DFT results

compound, space group, case, theory, volume [Å³ per atom], measured
Be₂Ge, Fm-3m, -, r2SCAN, 12.8, -
Ruddlesden-Popper Sr2TiO4, I4/mmm, at 5 GPa, PBE, 13.5, Sr2TiO4 (I4/mmm) at ambient pressure: volume 13.58 Å³/atom (diffraction)
ZrSi, Cmmm, -, PBEsol, 17.5, ZrSi (Cmcm): volume 17.49 Å³/atom (diffraction)
Sr₃AlNbO₇, I4mm, -, SevenNet-l3i5 (machine-learned potential), 13.7, -
cubic strontium stannate, Pm-3m, -, LDA, 12.9, SrSnO3 (Pnma): volume 13.13 Å³/atom (diffraction)
tetragonal LiH₂N, -, at 4 GPa, PBEsol, 6.9, LiH2N (I-4) at ambient pressure: volume 8.13 Å³/atom (diffraction)
chromium nitride, P6₃/mmc, -, PBEsol, 7.9, CrN (Fm-3m): volume 8.92 Å³/atom (diffraction)
YPdGe, F-43m, -, PBE, 22.2, -
TaCo₄Ni₃Si₄, Pm, -, PET-OMat-S (machine-learned potential), 11.7, -
Li₂MgPb, Fm-3m, -, PBEsol, 19.2, volume 19.49 Å³/atom (diffraction)
Pt, Fm-3m, -, GFN1-xTB (tight binding), 17.3, volume 15.08 Å³/atom (diffraction)
In₂GaP₃, Imm2, +0.75% uniaxial strain along [100], PBE+D3, 24.2, -